DFT results

When SmS (Fm-3m) is measured, the formation enthalpy is -103.2 kcal/mol (298 K). rock-salt SmS in Fm-3m (4f electrons in the valence) was studied in r²SCAN, where its heat of formation equals -2.46 eV atom⁻¹.
Within r2SCAN-L, pyrite-type SiP2 is found to have a heat of formation of -0.10 eV atom⁻¹.
Within r2SCAN+rVV10, Hg3Tl2S4 in C2/c, No. 15 is found to have a heat of formation of -0.31 eV atom⁻¹.
Measurements on NiS (P63/mmc) find a formation enthalpy of -92.8 kJ/mol (NiAs type, 298 K). alpha-NiS in P6_3/mmc, No. 194 was studied in r2SCAN+D3 (remark: D3 may have made this false), where its heat of formation equals -0.51 eV atom⁻¹.
Experimentally, Pt3Fe (Pm-3m) has a formation enthalpy of -82.6 kJ/mol (give or take 0.024). isoferroplatinum (Pt3Fe) was studied in BEEF-vdW, with its ensemble's spread, where its heat of formation equals -0.21 eV atom⁻¹.
When Y2S3 (P21/m) is measured, the formation enthalpy is -1180 kJ/mol (298 K). Within MS2, delta-Y2S3 is found to have a heat of formation of -2.29 eV atom⁻¹.
In experiments on CdS (P63mc), the formation enthalpy is -149 kJ/mol (give or take 0.021, at 298 K, by oxide melt solution calorimetry). Within LAK, hexagonal CdS is found to have a heat of formation of -0.93 eV atom⁻¹.
Within r2SCANh, CsScSe2O6 in Pnma, No. 62 is found to have a heat of formation of -1.89 eV atom⁻¹.
Within r2SCAN+rVV10, corrected for spin-orbit coupling, ThOTe in P4/nmm is found to have a heat of formation of -2.93 eV atom⁻¹.
In the lab, InP (F-43m) shows a formation enthalpy of -88.7 kJ/mol (298 K). zinc-blende InP in F-43m was studied in HSEsol, where its heat of formation equals -0.32 eV atom⁻¹.
Within BEEF-vdW, chalcopyrite AlAgS2 in I-42d, No. 122 is found to have a heat of formation of -0.80 eV atom⁻¹.
Within PBEsol, CdCs2Ge3Se8 in P2_12_12_1, No. 19 is found to have a heat of formation of -0.62 eV atom⁻¹.
Experiment gives Na2S (Fm-3m) a formation enthalpy of -372 kJ/mol, or -1.29 eV/atom (cubic, 298 K). Within PBEsol, antifluorite Na2S in Fm-3m is found to have a heat of formation of -1.07 eV atom⁻¹.
In the lab, InPd (Pm-3m) shows a formation enthalpy of -122.8 kJ/mol (powder, 320 K, liquid-tin solution calorimetry). Within rev-vdW-DF2, B2 InPd is found to have a heat of formation of -0.49 eV atom⁻¹.
Within rev-vdW-DF2, Nb2CAs MAX phase in P63/mmc is found to have a heat of formation of -0.71 eV atom⁻¹.
Measurements on NiCO3 (R-3c) find a formation enthalpy of -694.5 kJ/mol (298.15 K). Within r²SCAN, NiCO3 in R-3c, No. 167 is found to have a heat of formation of -1.41 eV atom⁻¹.
1T-CrTe2 in P-3m1, No. 164 was studied in LAK, where its heat of formation equals -0.26 eV atom⁻¹.
Experimentally, MnB2 (P6/mmm) has a formation enthalpy of -94.1 kJ/mol (hexagonal, 298.15 K). AlB2-type MnB2 was studied in BEEF-vdW, with its ensemble's spread, where its heat of formation equals -0.33 eV atom⁻¹.
Within r2SCAN+D3, Na3Li(SO4)2·6H2O in R3c is found to have a heat of formation of -1.49 eV atom⁻¹.
Experimentally, LiH3Se2O6 (Pc) has a formation enthalpy of -1371.7 kJ/mol (single crystal, 298.15 K, solution calorimetry). LiH3Se2O6 in Pc, No. 7 was studied in rVV10, where its heat of formation equals -1.13 eV atom⁻¹.
Experimentally, MoMnO4 (C2/m) has a formation enthalpy of -290.7 kcal/mol, or -2.101 eV/atom (298 K). Within PET-OMATPES (a learned potential that was trained on r2SCAN), at its own relaxed structure and not DFT's, alpha-MoMnO4 is found to have a heat of formation of -2.15 eV atom⁻¹.
In experiments on Sn2Pd (I41/acd), the formation enthalpy is -150 kJ/mol (at 300 K, by direct drop calorimetry). Sn2Pd in I4_1/acd, No. 142 was studied in LDA, where its heat of formation equals -0.43 eV atom⁻¹.
In experiments on NiZr2 (I4/mcm), the formation enthalpy is -93.5 kJ/mol (by direct synthesis calorimetry). Within B3LYP, C16 NiZr2 is found to have a heat of formation of -0.32 eV atom⁻¹.
In experiments on LaBr3 (P63/m), the formation enthalpy is -208 kcal/mol (298 K). hexagonal LaBr3 was studied in r2SCAN+D4, where its heat of formation equals -2.31 eV atom⁻¹.
In experiments on SnPt (P63/mmc), the formation enthalpy is -117.2 kJ/mol, or -0.6071 eV/atom (298 K, direct calorimetry). Within HSE06, hexagonal SnPt is found to have a heat of formation of -0.70 eV atom⁻¹.
Within AM05, ThCr2Si2-type Pd2BaAs2 is found to have a heat of formation of -0.77 eV atom⁻¹.
Experiment gives Mo5Si3 (I4/mcm) a formation enthalpy of -285 kJ/mol (298 K). D8m Mo5Si3 was studied in LDA, where its heat of formation equals -0.45 eV atom⁻¹.
CuF in F-43m was studied in r2SCAN-L, where its heat of formation equals -0.87 eV atom⁻¹.
Within HSEsol, FeB-type NiY in Pnma, No. 62 is found to have a heat of formation of -0.42 eV atom⁻¹.
sulvanite Cu3NbSe4 in P-43m was studied in r2SCAN+D4, where its heat of formation equals -0.58 eV atom⁻¹.
Within revPBE+D3, TiRu2Ge in Fm-3m, No. 225 is found to have a heat of formation of -0.80 eV atom⁻¹.
As measured, Pb3Sc5 (P63/mcm) has a formation enthalpy of -490 kJ/mol, or -0.635 eV per atom (give or take 0.03, by direct synthesis calorimetry). Pb3Sc5 in P6_3/mcm, No. 193 was studied in rVV10, where its heat of formation equals -0.40 eV atom⁻¹.